Computed values

Calculations on TiW2ZrSi4 (No. 25) (+1% biaxial strain in the (100) plane) with GGA-PBE yield a volume per atom of 16.0 A^3/atom.
Calculations on ordered Sn0.3Si0.7 (No. 160) (-0.75% biaxial strain in the (0001) plane) with MACE-MPA-0 (machine-learned potential) yield a volume per atom of 24.4 A^3/atom.
Calculations on Nb2TaPdSi4 (Pm) with GGA-PBEsol yield a volume per atom of 15.1 A^3/atom.
With PET-OMat-S (machine-learned potential), we obtain for alpha-sodium aluminum dioxide (-1% uniaxial strain along [1-100]) a volume per atom of 9.7 A^3/atom.
With rev-vdW-DF2, we obtain for ordered GaSe0.75S0.25 (No. 156) a volume per atom of 24.2 A^3/atom.
With PET-OMat-S (machine-learned potential), we obtain for ordered Sn0.5Ge0.5 (No. 119) a volume per atom of 23.8 A^3/atom.
Calculations on MoHfSi2 (No. 25) with LDA yield a volume per atom of 15.5 A^3/atom.
Calculations on Hg6Mg2SeSTe6 (No. 160) with PET-OMat-S (machine-learned potential) yield a volume per atom of 34.0 A^3/atom.
With r²SCAN, we obtain for Nb3Zr2C2N3 (No. 107) (-3% biaxial strain in the (100) plane) a volume per atom of 11.3 A^3/atom.
With MACE-MPA-0 (machine-learned potential), we obtain for AlFeBi2O6 (No. 146) (remark: not the ground state) a volume per atom of 12.4 A^3/atom.
Calculations on ordered Zr0.5Ti0.5O2 (No. 166) with GGA-PBE yield a volume per atom of 10.4 A^3/atom.
With PET-OMat-S (machine-learned potential), we obtain for Si4GeSn3 (Cm) a volume per atom of 26.2 A^3/atom.
With LDA, we obtain for SnPbCsBr5 (No. 69) a volume per atom of 31.0 A^3/atom.
With SevenNet-0 (machine-learned potential), we obtain for Ga2AuLi (No. 225) a volume per atom of 16.4 A^3/atom.
Calculations on omega-titanium with GGA-PBE yield a volume per atom of 17.2 A^3/atom. Experiment gives Ti (P63/mmc) a volume of 17.66 Å³/atom (diffraction).
With PET-OMat-S (machine-learned potential), we obtain for Zn2Hg3MgTe6 (No. 156) a volume per atom of 34.1 A^3/atom.